Calculated properties

Sn2Zn2Se3Te (space group P4/mmm) by DFT (LDA) -> volume 22.9 Å³ per atom
cubic SrSnO3 (space group Pm-3m) by SevenNet-l3i5 (machine-learned potential) -> E_f -2.17 eV per atom
BPO4 (space group P1, no. 1), -3% (001) biaxial strain by DFT-PBEsol -> maximum first-shell bond length around oxygen 1.652 Å, ε⊥ (normal to the (001) plane) 0.842 %
ZrTa3Si4 (space group Pm, no. 6) by PET-MAD-S 1.6 (machine-learned potential) -> lowest Γ-point phonon frequency excluding acoustic modes (imaginary reported as negative) 112.8 cm⁻¹
CrNb2N3 (space group I4/mmm, no. 139) by DFT-PBE (remark: not the ground state) -> net magnetization 0.46 μB per atom
ordered BiSbSe1.5Te1.5 (space group R3m, no. 160), -2% (0001) biaxial strain by PBE+D3(BJ) -> c-axis length 59.56 Å, theoretical density 7.283 g cm⁻³, average nearest-neighbor distance ⟨dNN⟩ 2.964 Å, minimum first-shell coordination distance d_min of Sb 2.962 Å, maximum first-shell bond length around antimony 2.997 Å, ε⊥ (normal to the (0001) plane) 2.150 %
In2TeS (space group Fmmm), +1% biaxial strain in the (001) plane, other dimensions held by DFT-PBEsol -> total energy per atom referenced to zero strain 1.208 meV/atom, avg. in-plane stress (+ = tension) 0.693 GPa
MgZn2Se3 (space group Pmm2, no. 25) by SevenNet-0 (machine-learned potential) -> lowest Γ-point phonon frequency excluding acoustic modes (imaginary reported as negative) 41.16 cm⁻¹
YSc2In2N5 (space group R3m), +1.5% uniaxial strain along [11-20] by DFT-PBE -> directional harmonic mean hole mass ⟨1/mh*⟩⁻¹ 0.418 mₑ
Cs2Te (space group Fm-3m, no. 225) by DFT-PBE -> volume 61.1 Å³ per atom
RuAs (space group Pnma, no. 62) by DFT-r2SCAN -> electronic density of states near the Fermi level (within about 0.2 eV) 0.673 states/eV per atom
MoSnSe4, nanosheet by DFT-PBE -> electron work function 5.26 eV
ordered Cd0.5Zn0.5S0.5Se0.5 (space group P3m1, no. 156), pressure: 4 GPa by DFT-PBE -> calculated Eg 0.77 eV [measured: Cd0.5Zn0.5S0.5Se0.5 (wurtzite, P63mc): band gap = 2.43 eV (film, 300 K, optical transmission)]
ordered Mg0.4Cd0.2Hg0.4Te (space group I-4m2, no. 119) by DFT (LDA) -> calculated Eg 0.52 eV
R8 Si, -0.5% [0001] uniaxial strain by PET-OMAD-S (machine-learned potential) -> volume 17.6 Å³ per atom [measured: unstrained Si (Fd-3m): volume = 20.02 Å³/atom (298 K, diffraction)]
Cu2ZnSnSe4 (space group I-42m, no. 121), +0.75% (100) biaxial strain by PET-OMat-S+D3(BJ) (machine-learned potential) -> total energy per atom referenced to zero strain 0.466 meV/atom, avg. in-plane stress (+ = tension) 0.444 GPa